formula & space group & system & method & calculated E_g (direct) [eV] & observed \\
\hline
monoclinic lithium carbonate & - & -2.25% (100) biaxial strain & HSE06@PBE & 7.387 & unstrained Li2CO3 (C2/c): optical gap 7.5 eV (roughly, between 7.1 and 7.6 eV by the onset's assumed shape, at 295 K, by reflection electron energy loss spectroscopy) \\
rhombohedral LN & R3c & under uniaxial strain of +1.2% in the [0001] direction & HSE06@PBE & 5.494 & unstrained LiNbO3 (R3c): smallest direct gap 4.0 eV (single crystal, 298 K, direct transition) \\
monoclinic MoCrS₆ & Pm & - & DFT-HSE06 & 0.953 & - \\
trigonal HgZnSSe & P3m1 & - & PBE0 & 1.355 & - \\
MoWS4 & P-6m2 & -1% biaxial strain in the (0001) plane & PBE+D3(BJ) & 1.665 & unstrained Mo0.5W0.5S2 (alloy, 2H, P63/mmc): smallest direct gap 1.94 eV (80 K, reflectance spectroscopy) \\
Al3InN4 & P-43m & - & DFT-PBE & 2.407 & - \\
monoclinic tantalum(V) oxybromide & C2/m & - & DFT-HSE06 & 2.918 & - \\
WMo3S6Se2 & P3m1 & - & DFT-PBE & 0.818 & - \\